crystal; symmetry; system; functional; ionization potential [eV]; lab value
NaCl-type tin monoselenide; -; (001) face, 12.0 Å film; DFT-PBE; 4.15; SnSe (orthorhombic (GeS-type, Pnma)): ionisation energy 4.92 eV ((100) face, XPS secondary cut-off)
titanium orthosilicate; Cmmm; (100) face, 12.6 Å film; r2SCAN+rVV10; 8.01; -
BeZn2S2Se; Imm2; (010) surface, 16.7 Å film; revPBE+D3(BJ); 5.69; -
monoclinic sodium hydroxide; -; (010) face, 15.2 Å film; PBE+D3; 3.82; -
chalcopyrite zinc tin arsenide; -; (110) face, 6.2 Å film; WC; 4.93; -
BiSb3Te6; Pm; two-dimensional structure, 2 layers; HSE06+D3(BJ); 4.91; -
aluminum oxide; R-3; (11-20) face, 4.8 Å film; DFT-PBE; 7.08; -
Ga2NAs; -; (11-20) film, about 7 Å thick (on the ordered crystal's own axes), with P for the outermost As; DFT-PBEsol; 5.11; -